wurtzite CdS in P6₃mc
functional: AM05
elastic constant C33: 85.71 GPa
elastic constant C44: 14.48 GPa
Poisson's ratio (Hill average): 0.365
longitudinal speed of sound in a polycrystal: 4.079 km/s
transverse speed of sound in a polycrystal: 1.882 km/s
elastic Debye temperature: 215.0 K
experiment: C33 94.4 GPa, C44 15.04 GPa (hexagonal, single crystal, constant electric field), Poisson's ratio 0.38 (hexagonal, polycrystal, 293 K), longitudinal speed of sound 4.5 km/s (single crystal, 300 K, piezoelectrically active mode), transverse speed of sound 1.8 km/s (300 K), Debye temperature 219 K

tetragonal CuPt in P4/mmm
functional: PET-OMat-S (machine-learned potential)
lowest optical phonon at the zone centre (negative if imaginary): 155.7 cm⁻¹

tetragonal Ag₅FI₄ in I4/mmm
functional: rev-vdW-DF2
remark: doubtful: it includes the strain energy of another functional's geometry
energy of formation: -0.42 eV per atom

orthorhombic Sn₂ZrPb₃O₉ in Cmmm
functional: DFT-r2SCAN
volume: 13.9 Å³ per atom

CoCuAl in P3m1
functional: EAM (force field)
remark: doubtful: it relaxed to a cell whose proportions differ from the given one's by over 8%
shear modulus (Hill average): 30.16 GPa
Young's modulus (Hill average): 80.68 GPa
elastic constant C11: 133.7 GPa
elastic constant C12: 60.82 GPa
elastic constant C13: 49.48 GPa
elastic constant C33: 159.0 GPa

chalcopyrite GaAgSe₂ in I4̄2d
functional: DFT-PBE
volume: 25.7 Å³ per atom
experiment: volume 24.42 Å³/atom (diffraction)

rhombohedral CdHgC₂O₆ in R3̄
functional: HSE06@PBE
calculated band gap: 3.16 eV

ZrWC in P3m1
functional: DFT-r2SCAN
density of states within about 0.2 eV of the Fermi level: 0.368 states/eV per atom
mean Fermi velocity: 2.165 10⁵ m/s

trigonal ordered Cd₀.₇₅Hg₀.₂₅Te in P3m1
functional: Stillinger-Weber (force field)
volume: 33.9 Å³ per atom

PtPd3Ni2Si3 in Amm2, +3% uniaxial strain along [100]
functional: DFT-PBEsol
density of states within about 0.2 eV of the Fermi level: 0.233 states/eV per atom
energy relative to the unstrained cell: 3.323 meV/atom
uniaxial stress, positive in tension: 3.045 GPa

trigonal ordered Sc₀.₅Ga₀.₅N in P3m1, at 3 GPa
functional: MACE-MPA-0 (machine-learned potential)
volume: 12.7 Å³ per atom

monoclinic NiFeO₂ in C2/m, -2.25% uniaxial strain along [010], other dimensions held
functional: DFT-PBEsol
remark: doubtful
density of states within about 0.4 eV of the Fermi level: 0.704 states/eV per atom

trigonal Al₂GaP₃ in P3m1, -2.4% biaxial strain in the (0001) plane
functional: DFT (LDA)
strain normal to the (0001) plane: 1.340 %

SrSc2ZrO6 in R32
functional: DFT-PBEsol
mean electron mass: 0.68 electron masses

monoclinic Mo₃VC₂ in Pc, +2% biaxial strain in the (001) plane, other dimensions held
functional: DFT-PBEsol
mean distance to the nearest neighbour: 2.069 Å
shortest distance from Mo to its first shell of neighbours: 2.087 Å
longest distance from Mo to its first shell of neighbours: 2.150 Å

rhombohedral ordered InP₀.₈₇₅As₀.₁₂₅ in R3, -3.6% uniaxial strain along [0001]
functional: DFT-r2SCAN
volume: 23.5 Å³ per atom

hexagonal NiLa₄OS₆ in P6₃mc
functional: DFT-PBE
remark: without LO-TO splitting
top optical phonon: 361 cm⁻¹

orthorhombic Zn₅Ni₇B₃ in Pmma
functional: DFT-PBE
energy of formation: -0.23 eV per atom

Nb2O5 in Pmmn
functional: DFT-r2SCAN
energy relative to the I4/mmm structure: -157.0 meV/atom

monoclinic SnSi₅C₆ in C2, at 10 GPa
functional: DFT-PBEsol
mean electron mass: 0.29 electron masses

beta-InSe, started as P63/mmc
functional: DFT-HSE06
calculated smallest direct gap: 1.114 eV
experiment: band gap 1.34 eV (as the energy of the lowest free exciton, at 17 K, by optical absorption, on a single crystal)

tetragonal ordered Hf₀.₂₅Zr₀.₇₅O₂ in P4̄m2, +1.5% biaxial strain in the (001) plane
functional: DFT-PBEsol
strain normal to the (001) plane: -0.579 %

monoclinic Cu₂As₂O₇ in C2/m
functional: DFT-PBEsol
remark: not the ground state
volume: 12.4 Å³ per atom
experiment: Cu2As2O7 (C2/c): volume 12.40 Å³/atom (293 K, diffraction)

orthorhombic MoWNb₂Se₈ in Imm2, +1% biaxial strain in the (010) plane
functional: GFN1-xTB (tight binding)
volume: 18.8 Å³ per atom

trigonal GaIn₂SeS₃ in P3m1
functional: PBE+D3
energy of formation: -0.58 eV per atom

trigonal Ge₂SeCTe₅ in P3m1
functional: r2SCAN+rVV10
remark: doubtful
density of states within about 0.2 eV of the Fermi level: 0.221 states/eV per atom

PbCdSSe in R3m, +2% uniaxial strain along [0001]
functional: revTPSS
energy relative to the unstrained cell: 1.572 meV/atom
uniaxial stress, positive in tension: 1.064 GPa

SrAuSi3 in I4mm, +2.25% biaxial strain in the (001) plane
functional: DFT-PBEsol
strain normal to the (001) plane: -2.031 %

rhombohedral In₅Cl₉ in R3̄c, +2.4% biaxial strain in the (0001) plane, other dimensions held
functional: DFT-PBEsol
remark: doubtful
hole mass (harmonic mean over directions): 3.184 m_e

Ba2CuTeO6 in I4/mmm, +3% biaxial strain in the (110) plane, other dimensions held
functional: DFT-PBEsol
largest spin moment on one atom: 0.552 μB
mean in-plane stress, positive in tension: 6.101 GPa

Hg2Ta2O7 in Fd-3m
functional: DFT-PBEsol
Poisson's ratio (Hill average): 0.303
longitudinal speed of sound in a polycrystal: 5.176 km/s
transverse speed of sound in a polycrystal: 2.751 km/s
elastic Debye temperature: 388.4 K

2H-Si₀.₅Ge₀.₅
functional: PW91
energy of formation: 0.05 eV per atom